Simulation summary

formula, symmetry, case, theory, result, measured
MoWS2Se2, -, "2D sheet, +3.2% uniaxial strain along a shortest lattice vector", PET-MAD-S 1.6+D3(BJ) (machine-learned potential), frequency of the lowest Γ-point optical mode (negative values denote imaginary frequencies) 117.1 cm-1, -
orthorhombic MoWN2, "Pmma, #51", -, SevenNet-l3i5 (machine-learned potential), frequency of the lowest Γ-point optical mode (negative values denote imaginary frequencies) -91.39 cm-1, -
tetragonal perovskite TiBaO3, -, -, GGA-PBEsol, "frequency of the lowest Γ-point optical mode (negative values denote imaginary frequencies) -107.9 cm-1; relative permittivity ε_r (electronic contribution, averaged over directions) 6.284; zero-frequency electronic refractive index (directional average) 2.507; birefringence Δn (n_e − n_o) -0.133", "electronic permittivity = 5.3 (tetragonal perovskite, single crystal, ellipsometry), refractive index = 2.4 (average), size of the birefringence = 0.055 (tetragonal, single crystal, 298 K, negative, n_c - n_a = -0.055)"
tetragonal SnCe2SiO8, "I-4m2, #119", -, GGA-PBE, frequency of the lowest Γ-point optical mode (negative values denote imaginary frequencies) 82.20 cm-1, -
tetragonal NdNaO2, "I41/amd, #141", on the lattice of NaGdO2, MACE-MPA-0 (machine-learned potential), frequency of the lowest Γ-point optical mode (negative values denote imaginary frequencies) 81.36 cm-1, -
monoclinic InScSi2O7, "C2, #5", -, MACE-MPA-0 (machine-learned potential), frequency of the lowest Γ-point optical mode (negative values denote imaginary frequencies) 124.2 cm-1, -
wurtzite CdTe, "P63mc, #186", -, GGA-PBE, frequency of the lowest Γ-point optical mode (negative values denote imaginary frequencies) 28.21 cm-1, -
hexagonal GaP, "P63mc, #186", on the lattice of InP, PET-MAD-S 1.6+D3(BJ) (machine-learned potential), frequency of the lowest Γ-point optical mode (negative values denote imaginary frequencies) 87.75 cm-1, -